DFT results

Q: What does EAM (force field) give for TiAu6Ag (C2/m)?
A: The cell volume per atom is 17.2 A^3/atom.

Q: What does PET-MAD-S 1.6 (machine-learned potential) give for Ti3Sn (Pmmn) (+2% uniaxial strain along [001])?
A: The cell volume per atom is 18.1 A^3/atom.

Task: estimate the GFN1-xTB (tight binding) result for trigonal SSe3W2 (P3m1, #156).
Answer: cell volume per atom 18.3 A^3/atom

Q: What does DFT-PBEsol give for orthorhombic K2MnSe2 (Ibam, #72) (remark: not the ground state)?
A: The cell volume per atom is 29.5 A^3/atom.
Measurements on K2MnSe2 (Ibam) find a volume of 30.44 Å³/atom (diffraction).

Task: estimate the DFT-r2SCAN result for tetragonal Ga2Ir2Mg (P4/mbm, #127) (at 3 GPa).
Answer: cell volume per atom 14.8 A^3/atom

Task: estimate the DFT-HSE06 result for tetragonal AlBa4Sn8TlZn6 (I-42m, #121).
Answer: cell volume per atom 26.8 A^3/atom

Task: estimate the MACE-MPA-0 (machine-learned potential) result for rhombohedral As2CuNa5 (R-3m, #166).
Answer: cell volume per atom 22.8 A^3/atom

Task: estimate the DFT-r2SCAN result for gamma titanium monoaluminide.
Answer: cell volume per atom 16.1 A^3/atom

Q: What does PET-MAD-S 1.6 (machine-learned potential) give for Ga2BiSb (Pmm2)?
A: The cell volume per atom is 30.5 A^3/atom.

Task: estimate the DFT-HSE06 result for TiTaCr (Imma).
Answer: cell volume per atom 15.2 A^3/atom

Task: estimate the PET-OMat-S (machine-learned potential) result for orthorhombic Al4CoNi2Rh (Amm2, #38).
Answer: cell volume per atom 12.4 A^3/atom

Q: What does rev-vdW-DF2 give for monoclinic Ge2SSe5Sn (Cm, #8)?
A: The cell volume per atom is 23.7 A^3/atom.

Q: What does PET-OMat-S (machine-learned potential) give for rhombohedral tricobalt carbide (Co3C) (R-3c, #167)?
A: The cell volume per atom is 9.6 A^3/atom.

Q: What does PET-MAD-S 1.6 (machine-learned potential) give for tetragonal Li2MgS4Sn (I-4, #82)?
A: The cell volume per atom is 22.3 A^3/atom.

Q: What does HSE06+D3 give for triclinic C3H5N9 (P-1, #2) (-1% biaxial strain in the (001) plane)?
A: The cell volume per atom is 9.7 A^3/atom.
Experimentally, unstrained C3H5N9 (P-1) has a volume of 9.92 Å³/atom (150 K, diffraction).

Q: What does r²SCAN+rVV10 give for hexagonal Se2Sn3Te4 (P-6m2, #187)?
A: The cell volume per atom is 30.1 A^3/atom.

Q: What does DFT-r2SCAN give for Ga4PAsSb2 (I-42m)?
A: The cell volume per atom is 25.0 A^3/atom.

Q: What does DFT-HSE06 give for rhombohedral BrF2Na (R-3m, #166) (-2.4% biaxial strain in the (0001) plane)?
A: The cell volume per atom is 17.8 A^3/atom.

Task: estimate the DFT-r2SCAN result for trigonal InSe2 (P-3m1, #164).
Answer: cell volume per atom 24.3 A^3/atom

Q: What does PET-OMat-S (machine-learned potential) give for W2TiSi2C5 (P3m1)?
A: The cell volume per atom is 12.1 A^3/atom.

Q: What does DFT-r2SCAN give for tetragonal AsIn3P2 (P-4m2, #115) (P-4m2 order with 22% unlike pairs)?
A: The cell volume per atom is 26.6 A^3/atom.

Q: What does DFT-r2SCAN give for cubic CuSr (Pm-3m, #221)?
A: The cell volume per atom is 26.3 A^3/atom.

Q: What does r²SCAN+D3(BJ)-ATM give for rhombohedral CS14 (R-3m, #166)?
A: The cell volume per atom is 25.8 A^3/atom.
In experiments on it, the volume is 25.30 Å³/atom (diffraction).

Q: What does DFT-PBEsol give for Ca5PdAu4 (P4/mmm)?
A: The cell volume per atom is 22.4 A^3/atom.

Q: What does DFT-HSE06 give for hexagonal bismuth fluoride (BiF3) (P6_3/mmc, #194) (at 5 GPa)?
A: The cell volume per atom is 12.5 A^3/atom.
Experimentally, BiF3 (Fm-3m) at ambient pressure has a volume of 12.10 Å³/atom (295 K, diffraction).

Q: What does DFT-PBEsol give for YGa (Cmcm) (-2% uniaxial strain along [100])?
A: The cell volume per atom is 23.0 A^3/atom.
Experiment gives unstrained YGa (Cmcm) a volume of 23.79 Å³/atom (diffraction).

Task: estimate the DFT-PBEsol result for MnCo7 (Fm-3m).
Answer: cell volume per atom 10.4 A^3/atom

Q: What does r²SCAN+rVV10 give for monoclinic Cl6Ge2Pb (C2/m, #12)?
A: The cell volume per atom is 31.1 A^3/atom.

Q: What does HSE06+D3 give for α-oxygen (C2/m, #12) (+1% uniaxial strain along [010])?
A: The cell volume per atom is 19.0 A^3/atom.

Task: estimate the PET-OMat-S (machine-learned potential) result for orthorhombic HgIn4Te3 (Pmmm, #47).
Answer: cell volume per atom 31.0 A^3/atom

Task: estimate the DFT-PBEsol result for cubic Co3IrMo12 (Fm-3, #202).
Answer: cell volume per atom 14.4 A^3/atom

Task: estimate the SevenNet-l3i5 (machine-learned potential) result for ZrMnGe (I4/mmm) (+0.75% uniaxial strain along [001]).
Answer: cell volume per atom 16.6 A^3/atom